Calculated properties

According to DFT-HSE06, triclinic Ga24In8O47Te (space group P1, no. 1) has a magnetic moment per atom of 0.00 μB/atom.
In experiments on InTlSe2 (I4/mcm), the density is 7.18 g/cm³ (tetragonal, single crystal, 293 K). At the r2SCAN+rVV10 level, tetragonal InTlSe2 shows a mass density of 7.11 g/cm3, a formation energy ΔE_cp relative to the most competing phases of -41 meV atom⁻¹ and a cohesive energy (E_coh) of 3.27 eV/atom.
In experiments on MoS2 (P63/mmc), the volume is 17.86 Å³/atom (diffraction). At the rev-vdW-DF2 level, 2H-MoS2 (space group P63/mmc, no. 194) shows a volume per atom of 18.1 Å^3/atom.
At the DFT-r2SCAN level, monoclinic CuCo15B16 (space group Pm, no. 6) (nonmagnetic calculation) shows a mass density of 7.62 g/cm3, a cohesive energy (E_coh) of 5.68 eV/atom and a density of states at the Fermi level of 0.215 per eV per atom.
According to r2SCAN+U, monoclinic Mo3Ni2Na2O12 (space group C2/c, no. 15) has a largest atomic magnetic moment of 1.70 μB, a magnetization of 0.00 T and a ferromagnetic stabilization energy relative to the lowest competing magnetic order of -3 meV per magnetic atom.
Experimentally, GeAs (monoclinic layered, C2/m) has a band gap of 0.8 eV (single crystal, 77 K, scanning tunnelling spectroscopy). At the DFT-HSE06 level, tetragonal GeAs (space group I41/a, no. 88) shows a calculated minimum vertical gap between the valence and conduction bands of 0.43 eV and a bandgap calculated with spin–orbit coupling (SOC) of 0.18 eV.
At the DFT-r2SCAN level, orthorhombic Sc3C2 (space group Fddd, no. 70) shows a modulus of rigidity of 75 GPa and a Young's modulus of 182 GPa.
According to DFT-r2SCAN, NaSr5GeSe5 (space group Cm) has a magnetic moment per atom of 0.00 μB/atom.
At the DFT-HSE06 level, tetragonal SnAl2MgN4 (space group I-4, no. 82) shows a calculated electronic band gap of 3.39 eV.
At the DFT-r2SCAN level, Mg5Tl2In12Si5As4P20 (space group I-4) shows a volume per atom of 24.2 Å^3/atom.
At the DFT-PBEsol level, trigonal Mo6Ti30BaN39 (space group P-31m, no. 162) shows a mass density of 5.88 g/cm3, a formation energy ΔE_cp relative to the most competing phases of 28 meV atom⁻¹ and a density of states at the Fermi level of 0.37 per eV per atom.
According to DFT-HSE06, tetragonal In2CuAsTe2 (space group I-4m2, no. 119) has a calculated electronic band gap of 0.63 eV.